CaCO3 (P-1); DFT-HSE06; calculated least direct gap 7.04 eV
CdInAlTe4 (I-4); DFT-HSE06; calculated least direct gap 2.14 eV
SnBa₃P₃ (No. 14); DFT-HSE06; calculated least direct gap 1.39 eV; calculated band gap with spin-orbit coupling 1.38 eV
Al₂Ca₅Sb₆ (No. 55); HSE06+D3; calculated least direct gap 0.60 eV; calculated band gap with spin-orbit coupling 0.51 eV; density 4.59 g/cm³; energy above competing phases -20 meV/atom [expt.: optical gap = 0.65 eV (Ca5Ga2As6 type, optical absorption), density = 4.31 g/cm³ (theoretical density from unit cell)]
monoclinic yttrium oxytungstate; DFT-HSE06; calculated least direct gap 4.89 eV; calculated band gap with spin-orbit coupling 4.81 eV
Cd₂MgSe₂S (No. 36); DFT-HSE06; calculated least direct gap 2.46 eV
A-type lanthanum(III) oxide; DFT-HSE06; calculated least direct gap 5.42 eV [expt.: La2O3 (C-form, Ia-3): optical gap = 5.6 eV (film, onset of strong absorption, UV absorption edge)]
W₂Fe₂MnNi₃Li₄O₁₆ (No. 8); r2SCAN+U; calculated least direct gap 1.64 eV
ordered Hf₀.₅Ti₀.₅O₂ (No. 2); DFT-HSE06; calculated least direct gap 5.05 eV; calculated band gap with spin-orbit coupling 4.91 eV [expt.: Hf0.5Ti0.5O2 (orthorhombic, Pbcn): optical gap = 3.42 eV (nanostructure, nanocrystalline sputtered film, allowed indirect transition, optical transmission)]
HgC2NH8Br3 (P21/m); DFT-HSE06; calculated least direct gap 3.89 eV; calculated band gap with spin-orbit coupling 3.77 eV
orthorhombic strontium cerium oxide; DFT-HSE06; calculated least direct gap 4.22 eV
orthorhombic inverse perovskite Sr₃SiO; DFT-HSE06; calculated least direct gap 0.76 eV; calculated band gap with spin-orbit coupling 0.76 eV; density 3.98 g/cm³; energy above competing phases -13 meV/atom [expt.: band gap = 0.84 eV (powder, diffuse reflectance)]
ferroelectric lithium metatantalate; DFT-HSE06; calculated least direct gap 5.46 eV; calculated band gap with spin-orbit coupling 5.31 eV [expt.: smallest direct gap = 4.9 eV (298 K), band gap = 4.6 eV]
CaGeBr₄ (No. 166); HSE06+D3; calculated least direct gap 3.29 eV; calculated band gap with spin-orbit coupling 2.94 eV; density 4.02 g/cm³; energy above competing phases 15 meV/atom
cubic BaZrO3 (Pm-3m); DFT-HSE06; calculated least direct gap 4.98 eV; calculated band gap with spin-orbit coupling 4.68 eV [expt.: smallest direct gap = 4.89 eV (cubic perovskite, UV-visible transmittance), band gap = 5.02 eV (powder, diffuse reflectance)]
YLa₃O₆ (No. 206); DFT-HSE06; calculated least direct gap 4.80 eV; calculated band gap with spin-orbit coupling 4.54 eV; density 5.74 g/cm³; energy above competing phases 21 meV/atom
SnBeAg₂S₄ (No. 121); DFT-r2SCAN; calculated least direct gap 0.79 eV
MoBa₂O₅ (No. 62); DFT-HSE06; calculated least direct gap 3.52 eV
MoCaSrBaO₆ (No. 216); DFT-HSE06; calculated least direct gap 3.50 eV
Cd₂SiS₄ (No. 82); DFT-HSE06; calculated least direct gap 3.40 eV; calculated band gap with spin-orbit coupling 3.07 eV; density 3.84 g/cm³; energy above competing phases 31 meV/atom
HfSe₂I₂ (No. 12); HSE06+D3; calculated least direct gap 1.96 eV; calculated band gap with spin-orbit coupling 1.70 eV; density 6.52 g/cm³; energy above competing phases 13 meV/atom
Ga₃CuAs₂Te₂ (No. 115); DFT-HSE06; calculated least direct gap 0.92 eV; calculated band gap with spin-orbit coupling 0.74 eV
tetragonal lead titanium oxide (No. 99); DFT-HSE06; calculated least direct gap 3.98 eV
Zn3P2S8 (P-4n2); DFT-HSE06; calculated least direct gap 3.46 eV [expt.: band gap = 3.12 eV (optical)]